Ta₆Ni₂C₃S₆ (space group P3̄m1, no. 164), compare: mixture
functional: LDA
volume V calculated within the local density approximation (LDA): 13.96 Å³/atom
formation energy in the local density approximation: -0.940 eV per atom

LuLiO₂ (space group P2₁/c, no. 14), compare: structure
functional: LDA
volume V calculated within the local density approximation (LDA): 9.86 Å³/atom
formation energy in the local density approximation: -3.228 eV per atom

PdLi₃ (space group Fm3̄m, no. 225), compare: elements
functional: LDA
volume V calculated within the local density approximation (LDA): 13.38 Å³/atom
formation energy in the local density approximation: -0.286 eV per atom
observed: volume 14.80 Å³/atom (diffraction)

Ta₂CN₂ (space group P3̄m1, no. 164), compare: mixture
functional: LDA
volume V calculated within the local density approximation (LDA): 12.23 Å³/atom
formation energy in the local density approximation: -0.795 eV per atom